DFT results

According to r2SCAN+D3(BJ), SbTeSe4 (No. 15) (biaxial ε_∥ = +0.75%, (001) plane) has a calculated energy gap of 0.00 eV.
At the HSE level, the barium yttrium cobalt oxide BaYCo2O5 (No. 123) (collinear AFM, moments changing sign from one (001) plane to the next) shows a calculated energy gap of 0.00 eV.
At the HSE level, the magnesium gold antimonide MgAuSb (No. 216) (biaxial ε_∥ = +1%, (001) plane) shows a calculated energy gap of 0.00 eV.
At the B3LYP level, BaOsF6 (R-3m) (at 10 GPa) shows a calculated energy gap of 2.26 eV.
According to SCAN, Sc3CoPt2 (P4/mmm) (+1.5% biaxial strain in the (001) plane, other dimensions held) has a calculated energy gap of 0.00 eV.
According to HSE, MoTiGaC (P-3m1) (on the lattice of MoCrGaC) has a calculated energy gap of 0.00 eV.
According to GGA-PBEsol, CuBeSe2 (I-42d) (-0.5% uniaxial strain along [110]) has a calculated energy gap of 0.00 eV.
According to HSE, intermetallic SrMnIn3 (No. 221) has a calculated energy gap of 0.00 eV.
According to HSE, Cd2Be4Se3S3 (No. 1) has a calculated energy gap of 3.56 eV.
According to GGA-PBEsol, intermetallic GaBi (No. 87) (under 2 GPa pressure) has a calculated energy gap of 0.00 eV.
At the LAK level, the nickel antimonide Ni3Sb (No. 194) shows a calculated energy gap of 0.00 eV.
According to PBEsol+DMFT, Sr2CuO3 (Immm) (+1.5% biaxial strain in the (100) plane) has a calculated energy gap of 0.00 eV. As measured, unstrained Sr2CuO3 (Immm) has an optical gap of 1.5 eV (roughly, the absorption edge, at an unstated temperature).
According to HSE12, C16H4F6P2Se2 (No. 2) has a calculated energy gap of 2.34 eV.
At the r²SCAN level, intermetallic FeCoIn (No. 194) shows a calculated energy gap of 0.00 eV.
According to mTASK, the gold chloride AuCl3 (No. 14) has a calculated energy gap of 2.11 eV.
According to HSE03, intermetallic Mn3Fe3Pt2Ni2 (No. 99) (under 3 GPa pressure) has a calculated energy gap of 0.00 eV.
According to DFT-LDA, intermetallic Zr2Sn (No. 140) has a calculated energy gap of 0.00 eV.
At the HSE level, Ga4BP5 (No. 160) (under 9 GPa pressure) shows a calculated energy gap of 1.52 eV.
At the HSE level, intermetallic Fe5Ir4 (No. 139) (remark: not the ground state) shows a calculated energy gap of 0.00 eV.
According to GGA-PBEsol, the manganese boride MnB (No. 63) (under biaxial strain of +1.6% in the (010) plane, other dimensions fixed) has a calculated energy gap of 0.00 eV. In the lab, unstrained MnB (Pnma) shows a band gap of 0 eV (a metal, no gap).
According to HISS, Ga3PAs2 (C2/m) (C2/m order with 56% unlike pairs) has a calculated energy gap of 0.00 eV.
According to HSE, Sc2V2AsP3O16 (No. 8) (collinear AFM, moments changing sign from one (001) plane to the next) has a calculated energy gap of 3.41 eV.
At the HSE level, the cobalt silicide Co3Si (No. 194) (-1.5% strain applied along the [1-100] axis) shows a calculated energy gap of 0.00 eV. As measured, unstrained Co3Si (phase not stated) has a band gap of 0 eV (metallic, no gap).
According to GGA-PBEsol, Nb2TaVGe4Sb4 (I4mm) has a calculated energy gap of 0.00 eV.